Simulation summary

Ag2S (Cmcm), +2.4% biaxial strain in the (100) plane, other dimensions held
functional: DFT (PBEsol)
remark: doubtful
total (electronic + ionic) dielectric constant: 12.3
experiment: unstrained Ag2S (P21/c): static permittivity = 10 (300 K)

half-Heusler TaFeSb (F-43m), -1.5% uniaxial strain along [110]
functional: DFT (PBE)
total (electronic + ionic) dielectric constant: 36.5

Cl4Zr (P2/c), under uniaxial strain of +2.4% in the [100] direction
functional: PBE+D3(BJ)
total (electronic + ionic) dielectric constant: 6.0

Al2AsSb (Pmn21), -3% uniaxial strain along [010]
functional: DFT (PBEsol)
remark: doubtful
total (electronic + ionic) dielectric constant: 12.8

ClHLi2 (R-3m), under uniaxial strain of +2% in the [1-100] direction
functional: DFT (PBEsol)
total (electronic + ionic) dielectric constant: 18.1

HfIn2MgO6 (P-3m1), under uniaxial strain of +2.25% in the [11-20] direction
functional: DFT (r2SCAN)
total (electronic + ionic) dielectric constant: 19.9

ClCsINa (R3m)
functional: DFT (PBE)
total (electronic + ionic) dielectric constant: 8.4

Al2LuO6Y (Imm2)
functional: DFT (r2SCAN)
total (electronic + ionic) dielectric constant: 26.2

Al2GaN3 (Cmc21), -2.4% biaxial strain parallel to (001)
functional: DFT (PBEsol)
total (electronic + ionic) dielectric constant: 8.8

macedonite (O3PbTi)
functional: DFT (PBEsol)
total (electronic + ionic) dielectric constant: 77.6
experiment: static permittivity = 200 (perovskite, approximate value)

BaO6Sb2 (P-31m), -3.6% biaxial strain parallel to (11-20)
functional: DFT (PBEsol)
total (electronic + ionic) dielectric constant: 9.4

O6Sr2TiZr (Fm-3m)
functional: DFT (LDA)
total (electronic + ionic) dielectric constant: 326.9

stishovite (O2Si) (P42/mnm), at a pressure of 12 GPa
functional: DFT (PBE)
total (electronic + ionic) dielectric constant: 10.2
experiment: O2Si (amorphous, fused quartz) at ambient pressure: static permittivity = 3.9 (at 1 MHz)

CaO3Zr (P4mm)
functional: DFT (PBE)
total (electronic + ionic) dielectric constant: 33.8
experiment: CaO3Zr (perovskite, Pnma): static permittivity = 28 (ceramic)

BeSeTeZn (P3m1)
functional: DFT (PBEsol)
remark: doubtful
total (electronic + ionic) dielectric constant: 9.8

Al2GaN4Sc (P-42m), at a pressure of 5 GPa
functional: DFT (PBEsol)
total (electronic + ionic) dielectric constant: 10.1

Ba2O6PbTi (Fm-3m)
functional: DFT (PBEsol)
remark: doubtful: the cell's symmetry or starting geometry may have kept it from a lower structure
total (electronic + ionic) dielectric constant: 49.5

ordered Cd0.5Zn0.5S (P-4m2), at a pressure of 3 GPa
functional: DFT (PBEsol)
total (electronic + ionic) dielectric constant: 9.1

CaI2 (Pnnm), under uniaxial strain of -0.8% in the [010] direction
functional: DFT (r2SCAN)
total (electronic + ionic) dielectric constant: 7.2

ordered AlP0.2As0.8 (R3m), -1% biaxial strain parallel to (0001)
functional: DFT (PBEsol)
total (electronic + ionic) dielectric constant: 11.2

BN2Sc (P3m1)
functional: DFT (PBEsol)
total (electronic + ionic) dielectric constant: 35.9

ordered Hf0.5Zr0.5O2 (I41/a)
functional: DFT (PBEsol)
total (electronic + ionic) dielectric constant: 55.8
experiment: Hf0.5Zr0.5O2 (alloy, Pca21): static permittivity = 36 (10 nm film, 1 kHz, zero bias, oxygen-rich (10 s ozone dose), ferroelectric, small-signal capacitance)

BrRb (Pm-3m), strained +6.75% in shear between [001] and [110]
functional: DFT (LDA)
total (electronic + ionic) dielectric constant: 7.1
experiment: unstrained BrRb (Fm-3m): static permittivity = 4.884 (300 K)

GaAlP2 (P3m1)
functional: DFT (PBE)
total (electronic + ionic) dielectric constant: 11.6

Ga5N6Sc (P3m1)
functional: DFT (PBE)
total (electronic + ionic) dielectric constant: 11.6

2H-SnS2 (P-3m1), -3.6% biaxial strain in the (0001) plane
functional: PBE+D3(BJ)
total (electronic + ionic) dielectric constant: 14.0
experiment: unstrained SnS2 (P-3m1): static permittivity = 6.2 (along c)

wurtzite CSi, under uniaxial strain of -1.2% in the [1-100] direction
functional: DFT (PBEsol)
total (electronic + ionic) dielectric constant: 10.6
experiment: unstrained CSi (4H, P63mc): static permittivity = 10 (300 K)

F6PtZn (R-3)
functional: DFT (PBE)
total (electronic + ionic) dielectric constant: 6.1

MgO3Ti (P4mm)
functional: DFT (r2SCAN)
total (electronic + ionic) dielectric constant: 12.6
experiment: MgO3Ti (R-3): static permittivity = 16 (ceramic, at 1 MHz)

S2W (P63/mmc), -2% biaxial strain parallel to (0001)
functional: PBE+D3(BJ)
total (electronic + ionic) dielectric constant: 11.6

ordered Sn0.125Si0.875C (Pm), strained +6.75% in shear between [010] and [001]
functional: DFT (PBE)
total (electronic + ionic) dielectric constant: 11.2

WMoS3Se (P3m1), -3% biaxial strain in the (0001) plane
functional: PBE+D3(BJ)
total (electronic + ionic) dielectric constant: 12.9